We ran PBE on Sr2HfRuO6 (space group I4/m) and found that its density of states within about 0.2 eV of the Fermi level is 0.263 states/eV per atom, its spin polarisation near the Fermi level is -98.46 % and its largest spin moment on one atom is 1.451 μB.

We ran LDA on Cd<sub>2</sub>Ge (space group #225) and found that its density of states within about 0.2 eV of the Fermi level is 0.241 states/eV per atom, its mean Fermi velocity is 9.728 10⁵ m/s, its shear modulus (Hill average) is 10.51 GPa, its Young's modulus (Hill average) is 29.88 GPa, its elastic constant C11 is 74.75 GPa and its elastic constant C12 is 57.96 GPa.

When ordered Si<sub>0.5</sub>Ge<sub>0.25</sub>Sn<sub>0.25</sub> (space group #156) (+0.8% biaxial strain parallel to (11-20)) is calculated with PBE+rVV10L, the density of states within about 0.2 eV of the Fermi level is 0.204 states/eV per atom.

We ran PBE on IrNiSi<sub>2</sub> (space group #25) and found that its density of states within about 0.2 eV of the Fermi level is 0.287 states/eV per atom and its mean Fermi velocity is 5.414 10⁵ m/s.

When CuNa<sub>2</sub>NbO<sub>4</sub> (space group #187) (3 GPa) is calculated with PBE, the density of states within about 0.2 eV of the Fermi level is 0.210 states/eV per atom.

When CoGe<sub>2</sub>Mn<sub>2</sub>Ni (space group #187) (-1.5% biaxial strain in (0001), no Poisson relaxation) is calculated with PBEsol, the density of states within about 0.2 eV of the Fermi level is 0.783 states/eV per atom, the spin polarisation near the Fermi level is -16.26 %, the largest spin moment on one atom is 2.325 μB, the energy relative to the unstrained cell is 9.029 meV/atom and the mean in-plane stress, positive in tension is -7.765 GPa.

We ran PBEsol on Ag<sub>2</sub>PdSn (space group #6) (+2% biaxial strain in (001), no Poisson relaxation) and found that its density of states within about 0.2 eV of the Fermi level is 0.415 states/eV per atom.

We ran PBE on Mn<sub>2</sub>PdZn (space group #123) (remark: not the ground state) and found that its density of states within about 0.2 eV of the Fermi level is 0.610 states/eV per atom, its mean Fermi velocity is 4.420 10⁵ m/s, its spin polarisation near the Fermi level is -39.86 % and its largest spin moment on one atom is 3.644 μB.

When AuCuV2Se4 (space group P-6m2) is calculated with r2SCAN, the density of states within about 0.2 eV of the Fermi level is 0.507 states/eV per atom.

We ran WC on carborundum (SiC) (space group #194) (10 GPa) and found that its density of states within about 0.2 eV of the Fermi level is 0.113 states/eV per atom and its enthalpy relative to the zinc blende structure is 600.0 meV/atom.

We ran r2SCAN on Br<sub>3</sub>Li<sub>2</sub> (space group #167) and found that its density of states within about 0.2 eV of the Fermi level is 1.024 states/eV per atom.

Experiment gives unstrained Sr3Fe2O5 (Immm) an ordered moment of 2.76 μB (for Fe, 1.4 K, neutron powder diffraction). We ran LDA on Sr3Fe2O5 (space group Immm) (+0.5% biaxial strain in the (001) plane) and found that its density of states within about 0.2 eV of the Fermi level is 0.495 states/eV per atom, its spin polarisation near the Fermi level is -70.24 % and its largest spin moment on one atom is 2.308 μB.

When CoFePt<sub>2</sub> (space group #216) is calculated with PBEsol, the density of states within about 0.2 eV of the Fermi level is 1.090 states/eV per atom, the mean Fermi velocity is 2.554 10⁵ m/s, the spin polarisation near the Fermi level is -49.84 % and the largest spin moment on one atom is 3.019 μB.

We ran PBEsol on Al<sub>7</sub>Ni (space group #187) (+0.75% biaxial strain parallel to (0001)) and found that its density of states within about 0.2 eV of the Fermi level is 0.393 states/eV per atom, its energy relative to the unstrained cell is 0.895 meV/atom and its mean in-plane stress, positive in tension is 1.333 GPa.

When N<sub>2</sub>NbZr (space group #187) (+1.5% biaxial strain parallel to (0001)) is calculated with PBE, the density of states within about 0.2 eV of the Fermi level is 0.451 states/eV per atom, the mean Fermi velocity is 4.018 10⁵ m/s, the energy relative to the unstrained cell is 9.423 meV/atom and the mean in-plane stress, positive in tension is 8.527 GPa.

When Ge<sub>2</sub>Si<sub>2</sub>TaTi<sub>3</sub> (space group #47) is calculated with SCAN, the density of states within about 0.2 eV of the Fermi level is 0.542 states/eV per atom.

We ran LDA on RuTi (space group Pm-3m) (on the lattice of RuAl) and found that its density of states within about 0.2 eV of the Fermi level is 0.261 states/eV per atom and its mean Fermi velocity is 7.998 10⁵ m/s.

We ran r2SCAN on In<sub>2</sub>NSb (space group #8) (-3.6% uniaxial strain parallel to [100]) (remark: doubtful: the average over energy may be far from the value at the Fermi level itself, and can even change the other way) and found that its density of states within about 0.2 eV of the Fermi level is 0.148 states/eV per atom.

We ran PBE on In4AsSb3 (space group P3m1) (on the lattice of Ga4AsSb3) and found that its density of states within about 0.2 eV of the Fermi level is 0.028 states/eV per atom.

When NiPdPt<sub>2</sub>Si<sub>4</sub> (space group #6) (-1.5% biaxial strain parallel to (010)) is calculated with AM05, the density of states within about 0.2 eV of the Fermi level is 0.248 states/eV per atom.

When C<sub>2</sub>N<sub>3</sub>Nb<sub>3</sub>Zr<sub>2</sub> (space group #160) (+2% biaxial strain parallel to (11-20)) is calculated with LDA, the density of states within about 0.2 eV of the Fermi level is 0.362 states/eV per atom.

We ran PBEsol on B2 LaMg and found that its density of states within about 0.2 eV of the Fermi level is 1.008 states/eV per atom, its mean Fermi velocity is 3.741 10⁵ m/s, its shear modulus (Hill average) is 21.83 GPa, its Young's modulus (Hill average) is 54.76 GPa, its elastic constant C11 is 48.94 GPa and its elastic constant C12 is 31.15 GPa.

When Au<sub>3</sub>In<sub>2</sub>Sb (space group #12) is calculated with PBE, the density of states within about 0.2 eV of the Fermi level is 0.393 states/eV per atom.

When NbRh (space group #51) (under +3% shear between [010] and [100]) is calculated with PBEsol, the density of states within about 0.2 eV of the Fermi level is 1.020 states/eV per atom, the mean Fermi velocity is 3.986 10⁵ m/s, the energy relative to the unstrained cell is 2.779 meV/atom and the shear stress is 2.016 GPa.

We ran LAK on Ag<sub>3</sub>V (space group #221) and found that its density of states within about 0.2 eV of the Fermi level is 0.374 states/eV per atom, its mean Fermi velocity is 4.390 10⁵ m/s, its spin polarisation near the Fermi level is 2.70 % and its largest spin moment on one atom is 2.806 μB.

We ran revPBE on Al<sub>3</sub>Mo (space group #139) and found that its density of states within about 0.2 eV of the Fermi level is 0.746 states/eV per atom and its mean Fermi velocity is 3.199 10⁵ m/s.

When CN<sub>2</sub>NbZr<sub>2</sub> (space group #6) is calculated with PBEsol, the density of states within about 0.2 eV of the Fermi level is 0.538 states/eV per atom.

We ran PBEsol on full-Heusler Co<sub>2</sub>FeIn (+1% uniaxial strain parallel to [111]) (remark: doubtful) and found that its density of states within about 0.2 eV of the Fermi level is 0.335 states/eV per atom and its spin polarisation near the Fermi level is 25.03 %.

We ran r2SCAN on CNTaV (space group #160) and found that its density of states within about 0.2 eV of the Fermi level is 0.407 states/eV per atom and its mean Fermi velocity is 4.804 10⁵ m/s.

We ran LDA on copper (Cu) and found that its density of states within about 0.2 eV of the Fermi level is 0.295 states/eV per atom and its mean Fermi velocity is 11.00 10⁵ m/s.

We ran PBE on C<sub>2</sub>NbSi (space group #156) (keeping the TiSiC<sub>2</sub> lattice) and found that its density of states within about 0.2 eV of the Fermi level is 0.198 states/eV per atom.

When Rb2CdHfSe4 (space group P-6m2) (-0.75% biaxial strain in the (0001) plane) is calculated with SCAN (remark: doubtful), the density of states within about 0.2 eV of the Fermi level is 0.489 states/eV per atom.